Computed values

Calculations on monoclinic La4OsRhFe2Si8 (Cm, No. 8) with optPBE-vdW yield a volume of 19.0 Å³ per atom.

Calculations on monoclinic Ag3P11 (Cm, No. 8) (-4.5% biaxial strain in the (001) plane) with PBEsol yield a volume of 18.8 Å³ per atom. In experiments on unstrained Ag3P11 (Cm), the volume is 20.31 Å³/atom (diffraction).

Calculations on Au3AgIn5 (I-4m2) with PBEsol yield a volume of 22.6 Å³ per atom.

Calculations on K2NbCl2Br4 (C2/m) (at 1.5 GPa) with r2SCAN yield a volume of 28.0 Å³ per atom.

With r2SCAN, we obtain for tetragonal ordered Sn0.5Ge0.5Te (P4/mmm, No. 123) a volume of 29.5 Å³ per atom.

Calculations on triclinic C3F6 (P-1, No. 2) (at 4 GPa) with rVV10 yield a volume of 10.4 Å³ per atom.

Calculations on cubic TiPdNi4 (F-43m, No. 216) (-2.4% uniaxial strain along [001]) with PET-OMat-S (machine-learned potential) yield a volume of 12.2 Å³ per atom.

Calculations on SrBeSi (Pnma) with r2SCAN yield a volume of 22.7 Å³ per atom.

With PBEsol, we obtain for MgB2GeO6 (R-3) (at 8 GPa) a volume of 8.4 Å³ per atom.

Calculations on tetragonal Ti2VSi2 (P4/mbm, No. 127) with PET-OMat-S (machine-learned potential) yield a volume of 14.6 Å³ per atom.

With PBEsol, we obtain for tetragonal W3Ag2Ni (P4/mmm, No. 123) a volume of 14.9 Å³ per atom.

Calculations on rhombohedral Ti3MoC4 (R-3m, No. 166) with r2SCAN yield a volume of 10.2 Å³ per atom.

With r2SCAN, we obtain for orthorhombic NiCu8In5 (Amm2, No. 38) a volume of 14.9 Å³ per atom.

Calculations on tetragonal Ge2ZrSnO6 (P4/mmm, No. 123) with LDA yield a volume of 12.8 Å³ per atom.

With HSE06, we obtain for trigonal RuCo2NiSi2 (P3m1, No. 156) (remark: doubtful) a volume of 11.4 Å³ per atom.

With r2SCAN, we obtain for trigonal Rh2Cu4Al9 (P-3m1, No. 164) a volume of 14.9 Å³ per atom.